With DFT (PBE), we obtain for 2H-CuInO2 (P63/mmc) a formation enthalpy of -1.1 eV/atom.

With DFT (PBE), we obtain for Li2ZnVO4 (lithium zinc vanadium oxide) (No. 187) a theoretical bandgap of 0.0 eV.

In experiments on Ag (Fm-3m), the volume is 17.06 Å³/atom (diffraction). Calculations on body-centered cubic Ag with PBE+D2 yield a V/N of 18 Å³/atom.

Calculations on MoHfCN (No. 160) with DFT (PBEsol) yield a near-Fermi-level density of states (DOS, window half-width ≈ 0.2 eV) of 0.395 states/eV per atom and an average band velocity magnitude at EF of 5.109 10⁵ m/s.

With CHGNet 0.3.0 (machine-learned potential), we obtain for NiCu3 intermetallic (No. 166) (biaxially strained by +0.5% in the (0001) plane) a strain energy per atom of 0.503 meV per atom and a mean in-plane stress σ∥ (positive = tensile) of 1.407 GPa.

With PBE+D3(BJ), we obtain for NbW2ReSe8 (niobium tungsten rhenium selenide) (No. 156) a formation enthalpy of -0.5 eV/atom.

With DFT (PBE), we obtain for Rb3TiF7 (rubidium titanium fluoride) (No. 127) (uniaxial strain ε = -0.5% along [100]) (remark: doubtful: the differences between the cells may be largely numerical noise or rounding) a harmonic average of the effective mass of holes over crystal directions of 5.023 m_e.

When ZnO (F-43m) is measured, the band gap is 3.27 eV (zinc blende). With RPBE, we obtain for ZnO (zinc oxide) (No. 216) a theoretical bandgap of 0.7 eV.

Calculations on Pd3Pt2Ge2Si3 (No. 156) with PET-OMat-S (machine-learned potential) yield a V/N of 17 Å³/atom.

Calculations on TiGeC2 (No. 186) (constrained to the TiSiC2 lattice) with DFT (PBE) yield a theoretical bandgap of 1.3 eV.

With PBE+U, we obtain for SrCa4Fe2O8 (I4/mmm) a unit cell dimension a of 7.989 Å and a cell length c of 6.200 Å.

With PET-MAD-S 1.6 (machine-learned potential), we obtain for GaAlIn4PAs5 (No. 8) a formation enthalpy of -0.4 eV/atom.

Experiment gives unstrained GaN (3C, F-43m) a = 4.52 Å (298 K). Experiment gives unstrained GaN (zincblende, F-43m) a density of 6.095 g/cm³. With DFT (PBE), we obtain for beta-GaN (uniaxial strain ε = +3% along [111]) a unit cell dimension a of 4.582 Å, a density ρ of 5.787 g cm⁻³, an average nearest-neighbor distance of 1.976 Å, a minimum first-shell distance around Ga of 1.976 Å, a longest Ga bond length in the first coordination shell of 2.008 Å and a ⟨ε⊥⟩ of -0.449 %.

With DFT (PBEsol), we obtain for Ti3VO8 (titanium vanadium oxide) (No. 71) a highest spin magnetic moment among all atomic sites of 0.835 μ_B.

Calculations on Co3Au5 intermetallic (No. 99) with EAM (force field) yield a GH of 38.63 GPa, a Young's modulus E in the Hill approximation of 108.0 GPa, a C11 of 235.3 GPa, a C12 of 137.4 GPa, a C13 of 164.9 GPa and a C33 of 182.6 GPa.

Calculations on BiSeS (C2/m) with vdW-DF-C09 yield a formation enthalpy of -0.4 eV/atom.

With DFT (PBEsol), we obtain for HfNiSi (F-43m) a V/N of 16 Å³/atom.

With r²SCAN+D3(BJ)-ATM, we obtain for Mg2CdZn2Te5 (Imm2) a theoretical smallest direct gap of 1.992 eV.

In experiments on unstrained RhFe (Pm-3m), the volume is 13.41 Å³/atom (diffraction). Calculations on B2 RhFe (biaxially strained by -4.5% in the (001) plane) with r2SCAN meta-GGA yield a V/N of 13 Å³/atom.

Measurements on TiCaO3 (I4/mcm) find a volume of 11.76 Å³/atom (298 K, diffraction). With PET-MAD-S 1.6 (machine-learned potential), we obtain for tetragonal TiCaO3 (No. 140) a V/N of 11 Å³/atom.

With AM05, we obtain for WMo intermetallic (No. 65) (uniaxial strain ε = +1.6% along [001]) a V/N of 16 Å³/atom.

As measured, AlCsSiO4 (ABW framework type zeolite, orthorhombic, Pna21) has a bulk modulus of 42 GPa (298 K, third-order Birch-Murnaghan fit, synchrotron powder X-ray diffraction). With SevenNet-l3i5 (machine-learned potential), we obtain for AlCsSiO4 (No. 173) a bulk modulus K of 67 GPa.

As measured, In0.5Ga0.5N (alloy, wurtzite, P63mc) has a band gap of 1.75 eV (film, 295 K, optical absorption). Calculations on InGaN2 (indium gallium nitride) (No. 166) (under 8 GPa pressure) with HSE06@PBE yield a theoretical smallest direct gap of 1.930 eV.

Calculations on ZrMoO5 (zirconium molybdenum oxide) (No. 6) with DFT (PBEsol) (remark: doubtful) yield a conduction-band effective mass of 0.87 m_e.